Calculated properties

crystal  space group  system  method  V/N [Å³ per atom]  expt.
Ta2S5  #12  -  rev-vdW-DF2  21.2  -
Sr2ZnTl2Sn  #156  -  r2SCAN  29.3  -
LaCu2InO5  #1  -  r2SCAN  13.5  -
AgNi4O5  #12  -  r2SCAN+U  9.8  -
β-PdBi2  -  -  r2SCAN  25.2  volume = 24.46 Å³/atom (diffraction)
Ge2TeS6  C2  -  r2SCAN+rVV10  25.8  -
YNbPd2Se5  Pmm2  -  r2SCAN+rVV10  22.4  -
Lu2SnO4  #148  -  r2SCAN+rVV10  15.8  -
AuNbN2  #166  -  r2SCAN  13.4  -
SbO(AsO4)  #19  no spin  r2SCAN+rVV10  14.0  SbO(AsO4) (P212121): volume = 14.04 Å³/atom (diffraction)
Ta3Ir3Bi2  #129  -  r2SCAN+rVV10  20.5  -
IrVO3  R3c  -  r2SCAN+U  10.5  -
CoSi(BO3)2  #148  -  r2SCAN+U  8.2  -
Zr4PtSi4  #12  -  r2SCAN  17.3  -
Cu2ZnSnO4  #4  -  r2SCAN+rVV10  12.3  -
PtAu2CrO6  #7  -  r2SCAN+U  12.3  -
Ag5TiS4  #2  -  r2SCAN+rVV10  19.5  -
K2Ba2SCl4  #14  -  r2SCAN  30.5  -
PtGeO3  #51  -  r2SCAN  13.1  -
ScAg3GaBi3  #156  -  r2SCAN+rVV10  24.1  -
InSnBSe5  #2  -  r2SCAN+rVV10  23.8  -
Hf5TiC5  C2/m  -  r2SCAN  13.2  -
Rh3SbTe5  #6  -  r2SCAN+rVV10  23.4  -
Ta3Sb4  #139  -  r2SCAN+rVV10  24.1  -
Ba4Ga10Sb4O17  #1  no spin  r2SCAN  16.8  -
InTiO  P321  -  r2SCAN  16.2  -
Cu2Ga5O2N  P21/c  -  r2SCAN  13.9  -
BiGaO3  #26  -  r2SCAN  13.3  -
HfNb2O5  #119  -  r2SCAN  12.9  -
SiO2  #61  -  r2SCAN  8.0  SiO2 (P3221): volume = 12.54 Å³/atom (diffraction)
InSi3N5  #19  -  r2SCAN  11.7  -
Mn5Ga3  #123  -  r2SCAN  14.0  -